We ran MACE-MPA-0 (machine-learned potential) on SiGe [Pmma] (+1% biaxial strain in the (010) plane) and found that its lowest zone-centre optic mode frequency (negative when imaginary) is 107.8 cm⁻¹.
We ran r2SCAN on orthorhombic NbSe8W3 [Pmm2] (remark: doubtful) and found that its D(E) averaged from about 0.4 eV below to about 0.4 eV above E_F is 0.249 states/eV per atom.
We ran PBEsol on cubic perovskite strontium zirconate (at a pressure of 6 GPa) and found that its mean atomic volume is 13.7 Å³ per atom. Experiment gives SrZrO3 (Pnma) at ambient pressure a volume of 13.79 Å³/atom (diffraction).
When gray selenium (Se) is calculated with PET-OMAD-S+D3(BJ) (machine-learned potential), the lowest zone-centre optic mode frequency (negative when imaginary) is 125.8 cm⁻¹.
We ran r2SCAN on HfTiVN3 [I4mm] and found that its calculated band gap is 0.00 eV.
When α-germanium monosulfide is calculated with rVV10, the compression modulus is 31 GPa. In the lab, it shows a bulk modulus of 40.7 GPa (alpha-SnS type).
We ran PBEsol on orthorhombic O4TeTi [Cmmm] and found that its mean atomic volume is 12.2 Å³ per atom.
When monoclinic B2N3Sb [C2/m] is calculated with rev-vdW-DF2, the electron effective mass is 0.58 m_0.
We ran PET-OMAD-S (machine-learned potential) on tetragonal PbTiO3 [P4mm] and found that its compression modulus is 76 GPa. Measurements on it find a bulk modulus of 81.56 GPa.
We ran PBE on Sc4Se3S [Pm-3m] and found that its mean atomic volume is 19.8 Å³ per atom.
We ran r2SCAN on orthorhombic Br4Na2Zn [Pnma] ((001)-plane biaxial strain: -2.25%, cell clamped out of plane) and found that its strain energy is 3.773 meV per atom and its mean in-plane stress (negative in compression) is -0.850 GPa.
We ran PBE on trigonal GaN4Y3 [P3m1] (at a pressure of 4 GPa) (remark: doubtful) and found that its direction-averaged optical dielectric constant is 7.217 and its zero-frequency electronic refractive index (directional average) is 2.687.